Task: estimate the PBE+D3(BJ) result for CuGaAsCl (I2_12_12_1, no. 24) (remark: doubtful: the gap is so narrow that the bands may be inverted).
Answer: CBM effective mass 0.08 m_0

Task: estimate the HSE06@PBE result for In2S3 (R-3c).
Answer: theoretical band gap Eg 1.08 eV
When In2S3 (β, I41/amd) is measured, the band gap is 2.0 eV (direct).

Task: estimate the DFT-LDA result for BaSrZr2O6 (Cmmm) (remark: doubtful: it includes the strain energy of another functional's geometry).
Answer: relative total energy (Fm-3m phase taken as zero) -8.21 meV/atom

Q: What does LDA (VWN) give for ZnGeN2 (P-6m2, no. 187) (fixed ZnSiN2 cell)?
A: The DOS within ~0.2 eV of EF is 0.276 states/eV per atom and the average Fermi velocity is 4.387 10⁵ m/s.

Task: estimate the DFT (PBE) result for In3Sn (Cmmm) (+1.5% biaxial strain in the (010) plane, other dimensions held).
Answer: mean NN distance 3.381 Å, shortest bond length from In to its first coordination sphere 3.381 Å and longest In bond length in the first coordination shell 3.661 Å

Q: What does r2SCAN meta-GGA give for Ga5AlN6 (Cm, no. 8)?
A: The volume is 11.3 Å3/atom.

Q: What does PET-MAD-S 1.6 (machine-learned potential) give for a freestanding sheet of GeSb2SeTe3 (+1.5% in-plane biaxial strain)?
A: The strain energy Es is 2.582 meV/atom and the average in-plane stress (tensile positive) is 1.263 N/m.

Task: estimate the WC result for Pb2TeS (Imma).
Answer: volume 29.2 Å3/atom

Q: What does DFT (PBEsol) give for Cu3CSe (Amm2, no. 38)?
A: The DOS within ~0.2 eV of EF is 0.497 states/eV per atom.

Task: estimate the DFT-LDA result for IrWO5 (Amm2) (remark: doubtful: it includes the strain energy of another functional's geometry).
Answer: ΔHf -1.73 eV/atom

Task: estimate the revTPSS result for KCuNbN2 (P-4m2, no. 115) ((100)-plane biaxial strain: +0.8%).
Answer: DOS within ~0.2 eV of EF 0.527 states/eV per atom

Q: What does DFT (PBEsol) give for NiAg2In (P3m1) (at 6 GPa)?
A: The volume is 15.6 Å3/atom.

Task: estimate the PBE+D4 result for Cd2Hg2SeSTe2 (Pmm2, no. 25) ((010)-plane biaxial strain: -1.5%).
Answer: volume 30.8 Å3/atom

Q: What does rev-vdW-DF2 give for BePbSSe (P3m1, no. 156)?
A: The ΔHf is -0.55 eV/atom.

Q: What does HSEsol give for Al2O3 (R3m, no. 160)?
A: The theoretical band gap Eg is 5.86 eV.
In experiments on Al2O3 (hR10, R-3c), the band gap is 8.7 eV (ceramic, >99% purity).

Task: estimate the PBE+D3(BJ)-ATM result for δ-TiN (+1% [001] uniaxial strain).
Answer: theoretical band gap Eg 0.00 eV
As measured, unstrained TiN (rock-salt (B1), Fm-3m) has a band gap of 0 eV (a metal, no gap).

Task: estimate the DFT (PBEsol) result for V2C (P-3m1, no. 164).
Answer: C13 111.2 GPa, C33 469.4 GPa, C44 50.15 GPa, intraband plasma energy for polarisation parallel to the basal plane 2.405 eV, direction-averaged ρλ 24.08 10⁻¹⁶ Ω m² and ρ0λ within the basal plane 24.98 10⁻¹⁶ Ω m²

Q: What does DFT (PBE) give for Fe2CoPt5Ni2 (P4mm, no. 99) ((100)-plane biaxial strain: -0.5%)?
A: The DOS within ~0.2 eV of EF is 1.080 states/eV per atom, the near-EF spin polarization is -47.48 %, the maximum local spin moment is 2.951 μ_B, the strain energy Es is 0.898 meV/atom and the mean in-plane stress (negative in compression) is -2.031 GPa.

Q: What does r2SCAN meta-GGA give for MgInAlO4 (R3m)?
A: The ΔHf is -2.67 eV/atom.

Q: What does PBE+D3(BJ) give for ZrTiN2I2 (Pmm2)?
A: The CBM effective mass is 0.34 m_0.

Q: What does DFT (PBEsol) give for Cr2OSeBr2 (Pmm2, no. 25) (fixed Cr2OSBr2 cell)?
A: The maximum local spin moment is 3.417 μ_B.

Task: estimate the PET-OMat-S (machine-learned potential) result for ordered Sn1.5Ge1.5N4 (R3, no. 146) ((0001)-plane biaxial strain: -2.4%).
Answer: volume 13.1 Å3/atom

Q: What does r2SCAN meta-GGA give for Ga3AlB2N6 (Cm) (at 2.5 GPa)?
A: The volume is 9.2 Å3/atom.

Task: estimate the DFT (PBEsol) result for GeZn2O3 (Cm) (on the lattice of CdZn2O3).
Answer: mean NN distance 1.958 Å and average Ge-site bond length (4 nearest neighbors) 2.251 Å

Task: estimate the PET-OMat-S (machine-learned potential) result for Pt4AgPdSn2 (R3m, no. 160).
Answer: C11 208.7 GPa, C12 149.5 GPa, C13 114.6 GPa, C33 219.8 GPa and C44 6.41 GPa

Task: estimate the DFT (PBE) result for In6AlP7 (R3m, no. 160).
Answer: harmonic mean of the directional hole effective masses 0.148 m_0

Task: estimate the DFT (PBEsol) result for ordered Hg0.5Zn0.5Te (P6_3mc, no. 186).
Answer: ΔHf -0.25 eV/atom

Q: What does r²SCAN+D3(BJ) give for NaCdHBr2 (Pmmm, no. 47)?
A: The harmonic mean of the directional hole effective masses is 0.830 m_0.

Task: estimate the DFT (PBE) result for MnGa2S4 (I-4, no. 82) (spin-paired calculation).
Answer: theoretical band gap Eg 0.00 eV
As measured, MnGa2S4 (I-4) has a band gap of 3.47 eV (single crystal, in the basal plane, spectroscopic ellipsometry).

Q: What does DFT (PBE) give for B20 RuGe (P2_13, no. 198) (+2% biaxial strain in (111), no Poisson relaxation)?
A: The mean NN distance is 2.485 Å, the shortest bond length from Ru to its first coordination sphere is 2.465 Å and the longest Ru bond length in the first coordination shell is 3.054 Å.

Q: What does DFT (PBEsol) give for Ge7C (P-43m, no. 215) ((001)-plane biaxial strain: +3%)?
A: The DOS within ~0.2 eV of EF is 0.125 states/eV per atom and the mean in-plane stress (negative in compression) is 3.690 GPa.

Task: estimate the DFT (PBEsol) result for ordered AlP0.25Sb0.75 (P-4m2, no. 115).
Answer: density ρ 3.896 g/cm3, mean NN distance 2.573 Å, unit-cell edge length a 4.239 Å, c lattice constant 11.96 Å and average Al-site bond length (4 nearest neighbors) 2.597 Å